First-principles data

[DFT (PBEsol)] As1 Ga2 In2 P3 (space group R3m), (0001) in-plane biaxial strain of +1.5%: strain normal to the (0001) plane = -0.760 %
[DFT (PBE)] YScAlN3 (space group P3m1): formation energy = -1.46 eV/atom
[DFT (r2SCAN)] Ge1 Hf1 O8 Si2 (space group P1): density = 6.066 g/cm³, mean distance to the nearest neighbour = 1.784 Å, lattice constant a = 4.904 Å, lattice constant b = 5.123 Å, lattice constant c = 9.666 Å
[DFT (PBEsol)] Al1 H1 O2, isolated sheet, +1.2% in-plane uniaxial strain perpendicular to the shortest lattice vector: ionization energy = 5.76 eV
[hybrid DFT (HSE06)] S4 Sn1 Ti1 (space group P3m1), external pressure of 0.5 GPa: calculated band gap = 1.10 eV
[SevenNet-0 (machine-learned potential)] hexagonal WSi2: shear modulus (Hill average) = 41.21 GPa, Young's modulus (Hill average) = 116.3 GPa, elastic constant C11 = 279.4 GPa, elastic constant C12 = 160.8 GPa, elastic constant C13 = 207.6 GPa, elastic constant C33 = 247.7 GPa; vs experiment: WSi2 (I4/mmm): shear modulus 204 GPa, Young's modulus 468 GPa
[DFT (PBEsol)] Cs1 O1 (space group Immm), +1% uniaxial deformation along [001] (remark: without LO-TO splitting): highest zone-center phonon frequency = 836 cm-1; vs experiment: unstrained Cs1 O1 (Immm): highest zone-centre phonon 742.5 cm⁻¹ (powder, Raman)
[DFT (PBEsol)] ordered Ge0.5Si2.5N4 (space group Pm): lowest optical phonon at the zone centre (negative if imaginary) = 151.0 cm⁻¹, mean electronic relative permittivity = 4.423, long-wavelength refractive index (mean over directions) = 2.103
[DFT (PBEsol)] Ag1 Br2 F3 Na4 (space group Immm) (remark: without LO-TO splitting): highest zone-center phonon frequency = 289 cm-1
[revTPSS] Cu1 O3 Sr2 (space group Immm), -1.5% uniaxial deformation along [010]: density of states within about 0.2 eV of the Fermi level = 0.121 states/eV per atom
[DFT (PBEsol)] CsCl-type CsBr, (110) in-plane biaxial strain of +2.4%: density = 4.475 g/cm³, mean distance to the nearest neighbour = 3.667 Å, shortest distance from Br to its first shell of neighbours = 3.667 Å, longest distance from Br to its first shell of neighbours = 3.766 Å, strain normal to the (110) plane = -1.675 %; vs experiment: unstrained CsBr (CsCl structure, Pm-3m): density 4.456 g/cm³
[DFT (r2SCAN)] Cu1 Zr3 (space group Pm-3m), -1.5% uniaxial deformation along [111]: calculated band gap = 0.00 eV
[DFT (PBEsol)] Ga1 Ru6 Sn1 (space group P-6m2): formation energy = 0.16 eV/atom
[LAK] Nb1 O6 Pb2 Zr1 (space group P4/mmm), -1.5% uniaxial deformation along [110]: density of states within about 0.2 eV of the Fermi level = 0.337 states/eV per atom
[DFT (LDA)] Mo3 Re1 S8 (space group Pmm2) (remark: doubtful: it includes the strain energy of another functional's geometry): formation energy = -0.94 eV/atom
[DFT (PBE)] As1 La1 Sn1 Zn2 (space group P4/nmm): volume = 22.7 Å³/atom
[hybrid DFT (HSE06)] Al3 O8 Sc1 Zn2 (space group R-3m), (0001) in-plane biaxial strain of +1.6%: calculated band gap = 5.33 eV
[MACE-MPA-0 (machine-learned potential)] Lu1 O8 Ta2 Y1 (space group P2), (001) in-plane biaxial strain of +1%: energy relative to the unstrained cell = 1.269 meV/atom, mean in-plane stress, positive in tension = 1.619 GPa
[SevenNet-l3i5 (machine-learned potential)] Br1 Li1 Ni1 O6 (space group P312): shear modulus (Hill average) = 23.37 GPa, Young's modulus (Hill average) = 61.94 GPa, elastic constant C11 = 180.9 GPa, elastic constant C12 = 83.94 GPa, elastic constant C13 = 12.76 GPa, elastic constant C33 = 60.23 GPa
[DFT (PBE)] Li2 Mo1 O6 Ti1 (space group R3): formation energy = -2.40 eV/atom
[DFT (r2SCAN)] La2 O6 W1 (space group P2_12_12_1), -1% uniaxial deformation along [010]: energy relative to the unstrained cell = 0.639 meV/atom, uniaxial stress, positive in tension = -1.248 GPa
[r2SCAN+rVV10] Cd1 Pb1 Se2 (space group P4mm), external pressure of 2 GPa: density of states within about 0.2 eV of the Fermi level = 0.124 states/eV per atom
[DFT (PBE)] Ge5 Si1 Sn6 (space group Cm): volume = 29.7 Å³/atom
[AM05] Si2 Ta3 W1 (space group C2): density of states within about 0.4 eV of the Fermi level = 0.629 states/eV per atom
[CHGNet 0.3.0 (machine-learned potential)] O6 Pb2 Ti1 Zr1 (space group R3m): volume = 14.1 Å³/atom
[HSE06@PBE] ordered Ga0.2Al0.8Sb (space group Imm2), +2% uniaxial deformation along [010]: calculated smallest direct gap = 1.611 eV; vs experiment: Ga0.2Al0.8Sb (alloy, F-43m): band gap 1.49 eV (300 K, cast ingot, p-type 8.6e17 to 2.8e18 cm-3, optical)
[DFT (r2SCAN)] Ga2 In1 P3 (space group I-4m2), [100] axis strained by -3.6%, remaining dimensions unchanged (remark: without LO-TO splitting): highest zone-center phonon frequency = 381 cm-1
[DFT (PBEsol)] tausonite (SrTiO3), +1.5% [110]/[001] shear strain: energy relative to the unstrained cell = 0.929 meV/atom, shear stress = 1.710 GPa
[DFT (r2SCAN)] La1 Y1 (space group R-3m): density of states within about 0.2 eV of the Fermi level = 1.137 states/eV per atom, mean Fermi velocity = 3.677 10⁵ m/s
[DFT (PBEsol)] LaYAl2O6 (space group I-42m): lattice constant a = 5.267 Å, lattice constant c = 7.556 Å, density = 5.986 g/cm³, mean distance to the nearest neighbour = 1.997 Å, shortest distance from Y to its first shell of neighbours = 2.322 Å, longest distance from Y to its first shell of neighbours = 2.322 Å
[DFT (PBEsol)] ordered Ge0.75Si0.25O2 (space group P2): calculated smallest direct gap = 2.563 eV
[DFT (r2SCAN)] Ti3Hf2C2N3 (space group Imm2), +2% biaxial strain in the (001) plane: lattice constant a = 3.183 Å, lattice constant b = 4.503 Å, lattice constant c = 15.40 Å, density = 8.525 g/cm³, mean distance to the nearest neighbour = 2.185 Å, shortest distance from Hf to its first shell of neighbours = 2.228 Å